1. wurtzite BP, (11-20) biaxial strain, ε = +1.5%: PET-OMAD-S (machine-learned potential) V/N 12 Å^3/atom [experimental value: unstrained BP (F-43m): volume = 11.77 Å³/atom (diffraction)]
2. GdGa3O6 in R3, +1.2% [0001] uniaxial strain: PET-OMat-S (machine-learned potential) strain energy 0.905 meV/atom, uniaxial stress (tension positive) 2.001 GPa
3. TaNi3 in Pmmn: GGA-PBEsol density of states within about 0.2 eV of the Fermi energy 0.617 states/eV per atom
4. SrZnSi in P6_3/mmc: rev-vdW-DF2 density of states within about 0.2 eV of the Fermi energy 0.237 states/eV per atom
5. MgCd4Se2Te3 in R3m: PET-OMat-S (machine-learned potential) V/N 33 Å^3/atom
6. K2PtSe2 in Immm: GGA-PBEsol total (electronic + ionic) dielectric constant 10
7. hawleyite (CdS), under +4.5% shear between [110] and [001]: GGA-PBEsol (remark: doubtful: two programs disagree under PBEsol) isotropic average of the lattice thermal conductivity tensor at 300 K 14.45 W/mK, mean κ_lat of the monoisotopic crystal at T = 300 K 15.18 W/mK [experimental value: unstrained CdS (P63mc): thermal conductivity = 0.2 W/(cm K) (300 K)]
8. Ca2Zn3Se5 in R3m: GGA-PBEsol hole effective mass (harmonic mean over directions) 0.399 mₑ
9. TlHF2 in R-3m, +1% [0001] uniaxial strain, lateral dimensions fixed: r²SCAN (remark: without LO-TO splitting) maximum zone-center phonon frequency (no LO-TO splitting) 1203 cm^-1
10. HfAgNiCu in Pmmm, in the unit cell of HfRhNiCu: r²SCAN density of states within about 0.2 eV of the Fermi energy 1.050 states/eV per atom, mean Fermi velocity ⟨vF⟩ 2.877 10⁵ m/s, max. atomic spin moment ms 0.000 μB
11. Rb2ThPbS4 in P2/m: r²SCAN V/N 30 Å^3/atom
12. La2SeSF2 in Imm2: vdW-DF2 mixing enthalpy with respect to P-6m2 LaSF and P-6m2 LaSeF 7.111 meV/atom
13. ZrVB4 in P6/mmm, SL with (m, n) = (2, 2): GGA-PBEsol density of states within about 0.4 eV of the Fermi energy 0.260 states/eV per atom
14. Ta3Nb5Pt2 in Amm2: r²SCAN density of states within about 0.4 eV of the Fermi energy 1.005 states/eV per atom, highest phonon frequency at q = 0 for the cell used in the calculation 234.2 cm^-1, mixing enthalpy with respect to Fmmm Ta4Pt and Fmmm Nb4Pt 3.231 meV/atom
15. Sn2GeC5 in P3m1: r²SCAN formation enthalpy 1.1 eV atom⁻¹
16. Ni2Si3 in P6_3/mmc: r2SCAN+rVV10 V/N 13 Å^3/atom